DFT results

Compound  Symmetry  System  experimental value  Functional  Result
Pd₅CdSb  P4/mmm  -  -  DFT-PBEsol  enthalpy of formation -0.36 eV atom⁻¹
CaC₂  I4/mmm  under 8 GPa  CaC2 (P-1) at ambient pressure: volume 16.32 Å³/atom (diffraction)  DFT-PBEsol  average volume per atom 13.9 Å^3/atom
In₄B₂As₅Sb  P3m1  -  -  DFT-PBEsol  enthalpy of formation 0.23 eV atom⁻¹
CsRbBi₂O₅  P1  -  -  hybrid DFT (HSE06)  theoretical Eg 2.23 eV